First-principles data

Calculations on Mg3SSeTe (Imm2) with PET-OMat-S (machine-learned potential) yield a lowest optical phonon at the zone centre (negative if imaginary) of 55.37 cm⁻¹. With mBEEF, we obtain for Sn2TiTe6 (R-3) a density of states within about 0.2 eV of the Fermi level of 0.700 states/eV per atom. With r²SCAN+SOC, we obtain for CdHfN2 (cadmium hafnium nitride) (R-3m) (-1.6% isotropic strain within the (0001) plane) a volume of 12.4 Å³ per atom. With WC, we obtain for YNi3Cu2 (P6/mmm) a formation energy of -0.29 eV per atom. With WC, we obtain for rutile SnO2 (P42/mnm) a volume of 12.6 Å³ per atom. When it is measured, the volume is 11.92 Å³/atom (diffraction). Calculations on TlTaF6 (thallium tantalum fluoride) (Fm-3m) with r2SCAN yield a volume of 26.2 Å³ per atom. Calculations on BaVNiP2 (barium vanadium nickel phosphide) (I-4m2) (-0.8% isotropic strain within the (110) plane) with optB88-vdW yield a density of states within about 0.2 eV of the Fermi level of 0.430 states/eV per atom, a spin polarisation near the Fermi level of 50.74 % and a largest spin moment on one atom of 0.948 μB. With r²SCAN+rVV10, we obtain for Cr3N2 (chromium nitride) (R-3m) (-2.4% uniaxial strain parallel to [1-100]) a computed band gap of 0.00 eV. With HLE16, we obtain for Zn4SnTe2Se3 (Cm) (remark: doubtful) a mean electron effective mass of 0.48 electron masses. Calculations on ordered GaP0.25As0.75 (P3m1) with r2SCAN yield a volume of 22.1 Å³ per atom. With r²SCAN+rVV10, we obtain for SnCdSeTe (Pmn21) a density of states within about 0.2 eV of the Fermi level of 0.169 states/eV per atom, a shear modulus (Hill average) of 23.72 GPa, a Young's modulus (Hill average) of 61.01 GPa and a Poisson's ratio (Hill average) of 0.286. With r2SCAN, we obtain for CsKZrF6 (cesium potassium zirconium fluoride) (P312) (-4.5% isotropic strain within the (10-10) plane) (remark: without LO-TO splitting) a highest zone-center phonon frequency of 571 cm⁻¹. With r²SCAN+D3(BJ), we obtain for YMnSi (yttrium manganese silicide) (P4/nmm) (using the LaMnSi cell parameters) a lowest optical phonon at the zone centre (negative if imaginary) of 72.12 cm⁻¹. Calculations on CaLa2VO6 (calcium lanthanum vanadium oxide) (R-3) with EV93 yield a computed band gap of 0.35 eV. With HSE06, we obtain for MgCN2 (Pnma) (at 1.5 GPa) a computed band gap of 5.73 eV. With HISS+SOC, we obtain for CdCu2SiSe2Te2 (C2) a computed smallest direct gap of 1.698 eV and a hole mass (harmonic mean over directions) of 0.258 m_e. Calculations on V2CP2 (C2/m) with RPA@r²SCAN (remark: doubtful: it includes the strain energy of another functional's geometry) yield a formation energy of -0.44 eV per atom. With PET-OMat-S (machine-learned potential), we obtain for Ta3Ti2 intermetallic (I4/mmm) (remark: doubtful: it relaxed to a cell whose proportions differ from the given one's by over 8%; without LO-TO splitting) a highest zone-center phonon frequency of 211 cm⁻¹. With HSE06, we obtain for Y3GaO6 (R3) a computed band gap of 5.90 eV. When Y3GaO6 (Cmc21) is measured, the band gap is 5.49 eV (powder, UV-visible absorption). With r²SCAN+rVV10, we obtain for TaNi intermetallic (P4/mmm) a resistivity times mean free path, ρλ (in the basal plane) of 5.390 10⁻¹⁶ Ω m² and a resistivity times mean free path, ρλ (along c) of 6.405 10⁻¹⁶ Ω m². With r2SCAN, we obtain for Ga7N2P2As3 (R3m) (+1.5% (0001) biaxial strain, out-of-plane dimension fixed) a mean distance to the nearest neighbour of 2.231 Å, a shortest distance from Ga to its first shell of neighbours of 1.946 Å and a longest distance from Ga to its first shell of neighbours of 2.451 Å. With HSE06+D3, we obtain for XeF2 (xenon difluoride) (I4/mmm) (at 4 gigapascals) a computed smallest direct gap of 4.126 eV. Calculations on BaPdCdGa intermetallic (R3m) (-1% uniaxial strain parallel to [0001]) with r²SCAN+SOC yield a volume of 26.4 Å³ per atom. Calculations on CaRu2Sb2 (calcium ruthenium antimonide) (I4/mmm) (using the LaRu2Sb2 cell parameters) with HSE06 (remark: without LO-TO splitting) yield a highest zone-center phonon frequency of 258 cm⁻¹.